- spinel silicon nitride, biaxial ε$_{∥}$ = -0.8%, (001) plane: HSE06@PBE theoretical band gap 4.7 eV; vs expt.: unstrained Si3N4 (Fd-3m): band gap 4.85 eV (powder, soft X-ray emission and absorption)
- BaPbTi$_{2}$O$_{6}$ [Amm2]: WC theoretical band gap 1.7 eV
- potassium nitrite (KNO$_{2}$) [Cm]: PBE0@PBE theoretical band gap 5.2 eV
- Hf$_{2}$N$_{2}$S [Immm]: GW (G0W0@PBEsol) theoretical band gap 3.0 eV
- hexagonal dicobalt germanide [P6$_{3}$/mmc], under 5 GPa pressure: rev-vdW-DF2 theoretical band gap 0.0 eV; vs expt.: Co2Ge (hexagonal, P63/mmc) at ambient pressure: band gap 0 eV (metallic, no gap)
- Cd$_{4}$HgZnS$_{6}$ [Cm], under 4 GPa pressure: GLLB-SC theoretical band gap 2.0 eV
- B1 aluminum nitride, -3% (001) biaxial strain, out-of-plane dimension fixed: PBEsol theoretical band gap 4.8 eV; vs expt.: unstrained AlN (2H, P63mc): band gap 6.2 eV (300 K)
- InAlPSb [Pmm2], biaxial ε$_{∥}$ = -2%, (001) plane: HSE06 theoretical band gap 0.7 eV
- Sb$_{2}$Se$_{2}$Te [R$\bar{3}$m], uniaxial strain ∥ [1$\bar{1}$00]: -1%: HSE06@PBE theoretical band gap 0.4 eV
- Al2PAs [R3m], +3% uniaxial strain along [0001], other dimensions held: r2SCAN theoretical band gap 1.7 eV
- ScGaN2 [R-3m]: GW (G0W0@PBE) theoretical band gap 2.6 eV
- Li2In2SSe3 [C2]: PW91 theoretical band gap 1.9 eV
- ordered Sn$_{0.5}$Si$_{0.5}$C [P3m1], biaxial ε$_{∥}$ = -2.4%, (0001) plane: PBEsol theoretical band gap 0.8 eV
- gallium (Ga) [Cmce]: BLYP theoretical band gap 0.0 eV; vs expt.: band gap 0 eV (a metal, no gap)
- SiSSe [P3m1], +1.5% shear strain between [1-100] and [0001]: r2SCAN0 theoretical band gap 2.2 eV
- PbAl2HfO6 [P4/mmm]: GW (G0W0@PBE) theoretical band gap 3.3 eV
- TaNbO$_{5}$ [I4mm]: HSE06@PBE theoretical band gap 3.1 eV
- ordered Ga$_{0.75}$Al$_{0.25}$P [P3m1]: HSE06@PBE theoretical band gap 2.2 eV
- Fe$_{2}$AsO$_{5}$ [Imma]: PBEsol theoretical band gap 0.0 eV
- CaZn$_{2}$As$_{2}$ [P$\bar{3}$m1]: LDA theoretical band gap 0.5 eV
- InAl$_{2}$N$_{3}$ [P3m1], -4.5% (0001) biaxial strain, out-of-plane dimension fixed: GW (G0W0@PBE) theoretical band gap 2.2 eV
- LaYAl$_{2}$O$_{6}$ [R32], biaxial ε$_{∥}$ = -1%, (0001) plane: HSE06@PBE theoretical band gap 6.6 eV
- Hf2ZrC3 [Immm]: PBEsol theoretical band gap 0.0 eV
- B1 barium selenide: GW (G0W0@PBE) theoretical band gap 3.1 eV; vs expt.: band gap 3.42 eV (NaCl structure, 2 K, indirect, X-Gamma)